Computed values

InAlPAs in Pmm2, -3.6% biaxial strain in the (010) plane
functional: hybrid DFT (HSE06)
theoretical minimum vertical band gap: 1.567 eV

Sr3Sc2O6 in I4/mmm
functional: DFT-PBEsol
theoretical minimum vertical band gap: 2.595 eV

MgCN2 in R-3m, under uniaxial strain of -3% in the [11-20] direction
functional: DD-r2SCANH
theoretical minimum vertical band gap: 7.319 eV

MgZn3S3Te in P3m1
functional: HISS+SOC
theoretical minimum vertical band gap: 1.065 eV

Cd2PbSTe2 in P3m1
functional: DFT-PBEsol
theoretical minimum vertical band gap: 0.372 eV

Ca3Sn2PbTe6 in C2/m, +0.5% biaxial strain in the (001) plane
functional: DD-r2SCANH+SOC
theoretical minimum vertical band gap: 0.218 eV

FeSi-type RuGe, under uniaxial strain of -0.5% in the [110] direction
functional: DFT (r2SCAN)
theoretical minimum vertical band gap: 0.292 eV
measured: unstrained RuGe (B20 cubic, P213): band gap = 0.15 eV (ceramic, electrical resistivity)

SnAs4Se7 in P-3m1
functional: hybrid DFT (HSE06)
theoretical minimum vertical band gap: 0.607 eV